Calculated properties

Formula & Space group & Case & Theory & Remark & Result & expt. \\
\hline
MgCdZn2O4 & P3m1 & - & DFT (PBE) & - & bulk modulus K 112 GPa & - \\
orthorhombic Ge2STe & #26 & - & rev-vdW-DF2 & - & V/N 25 Å3/atom & - \\
(11-20)-oriented trigonal Ga2AlAs3 surface & #156 & d_slab = 4.1 Å & DFT (PBE) & - & surface formation energy 0.5 J m⁻² & - \\
Sn2S3Se & Cm & - & PBE+D3(BJ) & - & theoretical energy gap 1.0 eV & - \\
(11-20)-oriented rhombohedral Si2CGe surface & #160 & d_slab = 7.0 Å & DFT (PBE) & doubtful: it includes the strain energy of another functional's geometry & surface formation energy 1.1 J m⁻² & - \\
(010)-oriented monoclinic Te2GeO6 surface & #14 & d_slab = 10.3 Å & PBEsol+D3(BJ) & - & CBM depth below vacuum 4.2 eV & - \\
Ti2SiGe & C2/m & As substituting for Si, 20% As & DFT (r2SCAN) & doubtful & DOS near EF (about ±0.4 eV) 0.537 states/eV per atom & - \\
tetragonal GaNbO4 & #119 & - & HSE06@PBE & - & theoretical lowest direct bandgap 4.047 eV & - \\
tetragonal NiCo2S4 & #141 & - & DFT (PBEsol) & - & cell parameter a 6.499 Å; cell length c 9.207 Å & - \\
In2Ga2P3Bi & Cm & (010) surface, 4.1 Å film & DFT-LDA & - & CBM depth below vacuum 3.8 eV & - \\
(11-20)-oriented rhombohedral In2Ga2AlSb5 surface & #160 & d_slab = 6.8 Å & BLYP & - & ionization potential 4.3 eV & - \\
(100)-oriented tetragonal WSi2 surface & #139 & d_slab = 8.1 Å & DFT (PBE) & - & theoretical energy gap 0.0 eV & WSi2 (hexagonal, P6222): band gap 0.4 eV (film, thermal gap from intrinsic region above 800 K, metastable phase, sheet resistivity vs temperature) \\
(111)-oriented cubic K2Te surface & #225 & d_slab = 9.5 Å & DFT (r2SCAN) & - & theoretical energy gap 2.6 eV & - \\
trigonal In3GaSe3S & #156 & substitutional Sb on the Se site (site 2 of 3), 1/12 substitution & PBE+D3 & doubtful: it includes the strain energy of another functional's geometry & energy of substitution 1.6 eV & - \\
WZ InP & - & - & PET-OMat-S (machine-learned potential) & - & V/N 26 Å3/atom & InP (F-43m): volume 25.27 Å³/atom (diffraction) \\
(001)-oriented rock-salt NiH surface & - & d_slab = 11.2 Å & PW91 & - & theoretical energy gap 0.0 eV & - \\
monoclinic TaNbP2 & #8 & - & DFT (PBE) & - & bulk modulus K 198 GPa & - \\
(001)-oriented bcc Fe surface & #229 & d_slab = 12.7 Å & DFT (PBEsol) & - & net magnetic moment μ 2.3 μ_B/atom & - \\
monoclinic Zr3TiPt4Si4 & #6 & substitutional Pd on the Pt site (site 4 of 4), 1/8 substitution & DFT (r2SCAN) & doubtful: the average over energy may be far from the value at the Fermi level itself, and can even change the other way & DOS near EF (about ±0.4 eV) 0.293 states/eV per atom & - \\
tetragonal Ga2AlAsSb2 & #119 & - & PBE+D3(BJ) & - & DOS near EF (about ±0.2 eV) 0.365 states/eV per atom & - \\
(11-20)-oriented rhombohedral HfSiC2 surface & #160 & d_slab = 6.6 Å & DFT-LDA & doubtful: it includes the strain energy of another functional's geometry & surface formation energy 1.9 J m⁻² & - \\
trigonal LiAg2 & #164 & - & DFT (PBE) & - & V/N 17 Å3/atom & - \\
orthorhombic ZrTi2TaVN5 & #44 & - & DFT (PBE) & doubtful: the cell and its end members may not have kept one structure & mixing energy relative to ZrTi2V2N5 and ZrTi2Ta2N5 in the Immm structure -9.415 meV atom⁻¹ & - \\
HfSeTe & - & neutral Se vacancy defect in a sheet, supercell of 36 atoms at an in-plane biaxial strain of +2% & DFT (PBEsol) & doubtful & work function Φ 4.7 eV & - \\